First-principles data

In2NSb (R3m) (on the lattice of In2NAs) was studied in LDA, where its calculated electronic band gap equals 0.00 eV.
Within PBE, La2WS6 (R-3) (at 3 GPa) is found to have a mean atomic volume of 21.3 Å3/atom.
An atomically thin sheet of SnSSe was studied in PBE, where its average nearest-neighbor distance equals 2.694 angstrom, its vertical height h between the lowest and highest atoms equals 3.336 angstrom, its unit cell dimension a equals 3.700 angstrom and its mean bond length between the Sn site and its 6 nearest neighbours equals 2.711 angstrom.
Zr2MoN3 (P-3m1, #164) was studied in WC, where its density of states within about 0.2 eV of the Fermi energy equals 0.512 states/eV per atom.
Ga3NAs2 (P3m1) (+1% uniaxial strain along [0001]) was studied in PBE, where its unit cell dimension a equals 3.799 angstrom, its c lattice constant equals 9.475 angstrom, its crystallographic density Dx equals 5.229 g cm⁻³, its average nearest-neighbor distance equals 2.236 angstrom, its smallest first-neighbour distance of nitrogen equals 1.968 angstrom and its largest N–ligand distance in the first coordination shell equals 1.968 angstrom.
Within SevenNet-l3i5 (machine-learned potential), TiNbVSi6 (P2, #3) is found to have an enthalpy of formation of -0.52 eV/atom.
Within PBEsol, an atomically thin sheet of SnSiSSe3 (constrained to the SnGeSSe3 lattice) (remark: without LO-TO splitting) is found to have a highest optical phonon frequency at Γ of 413 1/cm.
Within TPSS, K2PtC2 (P-3m1) (remark: doubtful) is found to have a harmonic mean of the directional hole effective masses of 0.490 m_e.
Tb3Gd2Pt3 (P6_3/mcm, #193) was studied in PBE+U, where its mean atomic volume equals 24.6 Å3/atom.
Pb2TiSnO6 (Pmm2, #25) (ε_biax = +1% in the (010) plane) was studied in PBE, where its unit cell dimension a equals 4.074 angstrom, its unit-cell parameter b equals 7.946 angstrom, its c lattice constant equals 4.320 angstrom, its crystallographic density Dx equals 8.037 g cm⁻³, its average nearest-neighbor distance equals 2.065 angstrom and its smallest first-neighbour distance of oxygen equals 1.754 angstrom.
Within r2SCAN, Hg3SnS2Te2 (P4/mmm) is found to have a crystallographic density Dx of 8.379 g cm⁻³, an average nearest-neighbor distance of 2.875 angstrom, a unit cell dimension a of 4.119 angstrom, a c lattice constant of 12.14 angstrom and a mean bond length between the Hg site and its 6 nearest neighbours of 2.948 angstrom.
As measured, LiI (Fm-3m) has a volume of 27.00 Å³/atom (diffraction). Within r2SCAN, rock-salt lithium iodide is found to have a mean atomic volume of 26.9 Å3/atom.
Ga2AlAs2P (I-4m2) was studied in PBE+D3, where its effective mass of electrons equals 0.07 m_e.
Within AM05, Cu2ZnSnO4 (P-3m1, #164) (ε_biax = +0.75% in the (0001) plane) is found to have a net magnetic moment μ of 0.00 Bohr magnetons per atom.
LiIn3As2Se2 (P-4m2, #115) was studied in PBEsol, where its mean atomic volume equals 27.0 Å3/atom.
Within PBE, InGaAlN3 (Cm) is found to have a harmonic mean of the directional hole effective masses of 0.467 m_e.
Ba2Ge2O5S (Pmm2) was studied in MACE-MPA-0 (machine-learned potential) (remark: without LO-TO splitting), where its highest optical phonon frequency at Γ equals 710 1/cm.
TiVO4 (Pc) (+3% biaxial strain in the (010) plane, other dimensions held) was studied in PBEsol (remark: doubtful), where its E_strain equals 22.04 meV atom⁻¹.
Within MACE-MPA-0+D3(BJ) (machine-learned potential), SrAl2SnO6 (R32) is found to have an enthalpy of formation of -2.66 eV/atom.
Within PBE, AgAu2Sn (F-43m) (on the lattice of AgCu2Sn) is found to have an average nearest-neighbor distance of 2.777 angstrom and a mean bond length between the Au site and its 8 nearest neighbours of 2.777 angstrom.
SrCu2As2 (P-3m1) was studied in WC, where its density of states within about 0.2 eV of the Fermi energy equals 0.666 states/eV per atom.
La2PtAu (Amm2) (+3.6% shear strain between [010] and [100]) was studied in PET-MAD-S 1.6 (machine-learned potential), where its E_strain equals 2.959 meV atom⁻¹ and its shear stress τ equals 0.945 GPa.
Measurements on MgSnO3 (rhombohedral, R-3) at ambient pressure find a = 5.234 Å. Within r2SCAN, ilmenite-type magnesium metastannate (under 2.5 GPa pressure) is found to have a unit cell dimension a of 5.245 angstrom, a c lattice constant of 13.99 angstrom, a crystallographic density Dx of 5.709 g cm⁻³ and an average nearest-neighbor distance of 2.032 angstrom.
Within PBEsol, LiLa2FeO6 (R-3, #148) (+2.4% biaxial strain parallel to (0001), zero out-of-plane strain) is found to have an effective mass of electrons of 1.21 m_e.